First-principles data

Formula  Symmetry  Case  Theory  Remark  Result  measured
orthorhombic Al$_{2}$W$_{3}$O$_{12}$  -  -  HSE06, corrected for spin-orbit coupling  -  formation energy -2.4 eV per atom  -
chalcopyrite ZnSnAs$_{2}$  I-42d  -  BLYP  -  volume 28 Å³ per atom  volume 25.04 Å³/atom (diffraction)
D022 NbAl$_{3}$  I4/mmm  -  r²SCAN  -  lattice constant a 3.832 Å; lattice constant c 8.572 Å  a = 3.845, c = 8.601 Å (diffraction)
cubic Co$_{3}$O$_{4}$  -  -  PBE0  in its own antiferromagnetic order  magnetic moment 0.0 μB per atom  -
beryl (Be$_{3}$Al$_{2}$Si$_{6}$O$_{18}$)  -  -  HSE06+D3  -  volume 12 Å³ per atom  volume 11.63 Å³/atom (diffraction)
TlCl  Pm-3m  on the r2SCAN+rVV10 structure  G0W0 from r2SCAN  -  theoretical band gap 3.6 eV  band gap 3.2 eV (cubic)
RbAg$_{2}$SbS$_{4}$  P3$_{2}$21  r2SCAN+rVV10 optimized structure  mTASK  -  theoretical least direct gap 1.83 eV  -
Li2SiO3  Cmc21  -  r2SCANh  -  theoretical least direct gap 7.35 eV  -
Ba2HgS5  Pnma  -  RPBE  -  formation energy -1.1 eV per atom  -
EuPd$_{2}$Si$_{2}$ (europium palladium silicide)  I4/mmm  -  r2SCANh  in its own antiferromagnetic order  magnetic moment 0.0 μB per atom  -
intermetallic Pd$_{2}$TiIn  Fm-3m  -  optB88-vdW  -  formation energy -0.6 eV per atom  -
Hg3Se2Br2  C2/m  -  HSE06+D3  -  formation energy -0.4 eV per atom  -
triclinic CuWO$_{4}$  -  -  r²SCAN  -  lattice constant a 4.717 Å; lattice constant b 4.876 Å; lattice constant c 5.872 Å; cell angle α 87.82 degrees; cell angle β 82.16 degrees; cell angle γ 86.95 degrees  a = 4.709, b = 5.845, c = 4.884 Å (triclinic cuproscheelite, powder x-ray diffraction, on the paper's own axes)
SrC$_{2}$-I  -  -  GGA-PBE  -  lattice constant a 4.123 Å; lattice constant c 6.806 Å  a = 4.11, c = 6.68 Å (tetragonal)
Bi$_{7}$O$_{5}$F$_{11}$  C2  -  r2SCAN+D3  -  formation energy -2.2 eV per atom  -
GdIn3  Pm-3m  -  GGA-PBEsol  -  spin moment of Gd 7.00 μB  -